Crystal, Space group, Case, Theory, Remark, Result, experiment
Ba3STeSe, P2/m, -, SevenNet-0 (machine-learned potential), -, G_Hill 16.54 GPa; VRH Young's modulus 43.15 GPa; polycrystalline Poisson's ratio ν (Hill average) 0.305; longitudinal sound velocity v_l (polycrystalline) 3.523 km/s; shear sound speed (polycrystalline) 1.867 km/s; elastic-constant Debye temperature T_D 184.9 K, -
Nb2WMoC4, P3m1, -, HISS, -, "near-Fermi-level density of states (DOS, window half-width ≈ 0.2 eV) 0.346 states/eV per atom", -
rhombohedral BiFeO3, R3c, -, HSE06 hybrid DFT, -, calculated max. energy gap near E_F 3.333 eV; calculated E_LUMO − E_HOMO 3.333 eV; largest single-site spin moment (m_max) 4.051 Bohr magnetons, "ordered moment = 3.9 μB (for Fe, give or take 0.2, including the spin that spreads onto neighbouring oxygen, at 5 K, by inelastic neutron scattering, on a single crystal)"
Pt5Al, Cmmm, "Co substituting for Pt (site 1 of 3), 1 in 30", r²SCAN+rVV10, -, "near-Fermi-level density of states (DOS, window half-width ≈ 0.4 eV) 0.622 states/eV per atom; electron spin polarization in an energy window around E_F -1.08 %; net magnetic moment of the simulation cell (spin only) 3.319 Bohr magnetons; largest single-site spin moment (m_max) 2.187 Bohr magnetons", -
Cu2HgSiS2Se2, C2, "vanadium substitutional on silicon, 1 in 4", GGA-PBEsol, "doubtful: the moment doesn't fit the electron count, so bands are partly filled on this k-mesh", net magnetic moment of the simulation cell (spin only) 0.778 Bohr magnetons; largest single-site spin moment (m_max) 0.800 Bohr magnetons, -
Ti2Si, I4/mcm, "(100) face, 15.2 Å film", GGA-PBEsol, -, "near-Fermi-level density of states (DOS, window half-width ≈ 0.2 eV) 0.729 states/eV per atom", -
Ba2AgSbO6, I4/m, -, PBEsol+D3(BJ), -, G_Hill 38.52 GPa; VRH Young's modulus 104.6 GPa; C11 211.5 GPa; C12 92.43 GPa; C13 96.89 GPa; C33 133.3 GPa, -
La4IrRh3Au2, Cm, -, r²SCAN+SOC, -, "near-Fermi-level density of states (DOS, window half-width ≈ 0.4 eV) 0.591 states/eV per atom", -
Y6RhZn5, Cmmm, -, r2SCAN meta-GGA, -, atomic volume 22.1 Å^3/atom, -
W3Mo, P4/mmm, "neutral interstitial oxygen atom (O_{i}), 32-atom cell, from the pure elements", GGA-PBEsol, -, defect formation enthalpy ΔH_f 0.35 eV, -
strontium iron rhenium oxide, I4/m, "(100) face, 8.3 Å film", r2SCAN meta-GGA, doubtful, net spin moment 0.43 μ_B/atom, -
Ti2V2SiC2, C2/m, -, r2SCAN meta-GGA, -, average distance between C and its 6 nearest neighbours 2.071 Å; average distance between Si and its 6 nearest neighbours 2.531 Å, -
CrGa3, P4_2/mnm, "neutral chromium vacancy (V_{Cr}), 32-atom cell, Ga-rich", r²SCAN+rVV10, -, defect formation enthalpy ΔH_f 1.68 eV, -
Pd3AgCu2, P-3m1, "(10-10) face, 4.7 Å film", r2SCAN meta-GGA, -, surface energy γ 1.66 J/m^2, -
Y2Pd2In, P4/mbm, "(100) face, 7.7 Å film", HSE06 hybrid DFT, -, workfunction 3.04 eV, -
MgZn2WN4, I-42m, "Sb substituting for Mg, 1 in 5", DD-RSH-CAM, doubtful, calculated max. energy gap near E_F 1.359 eV, -
Cu3AsSe4, I-42m, "bismuth substitutional on arsenic (Bi_{As}), 1 in 4", rev-vdW-DF2, -, "near-Fermi-level density of states (DOS, window half-width ≈ 0.4 eV) 0.530 states/eV per atom", -
Sr4PbO5, I4, -, HSE06 hybrid DFT, -, lattice parameter a 8.139 Å; lattice constant c 5.221 Å, -
MgNi2SbO6, R3, "cadmium substitutional on nickel (Cd_{Ni}) (site 2 of 2), 1 in 8", BEEF-vdW, -, "near-Fermi-level density of states (DOS, window half-width ≈ 0.4 eV) 0.226 states/eV per atom; electron spin polarization in an energy window around E_F 77.90 %; net magnetic moment of the simulation cell (spin only) 10 Bohr magnetons; largest single-site spin moment (m_max) 1.377 Bohr magnetons", -
Sc3NiCu2, Cmmm, -, MACE-MPA-0 (machine-learned potential), -, G_Hill 43.39 GPa; VRH Young's modulus 112.3 GPa; polycrystalline Poisson's ratio ν (Hill average) 0.294; longitudinal sound velocity v_l (polycrystalline) 5.309 km/s; shear sound speed (polycrystalline) 2.868 km/s; elastic-constant Debye temperature T_D 371.9 K, -
Sr2Pt2Al3, C2/m, "(100) surface, 9.7 Å film", r2SCAN meta-GGA, -, surface energy γ 1.06 J/m^2, -
LuOBr, R-3m, -, MS0, -, hole effective mass (harmonic mean over directions) 2.127 m0, -
SrSn2Se3, P-3m1, "(10-10) face, 3.7 Å film", HSE06 hybrid DFT, -, ionization potential (IP) 4.98 eV, -
ScRuPtSn, I-4m2, -, r2SCAN meta-GGA, -, formation energy -0.77 eV per atom, -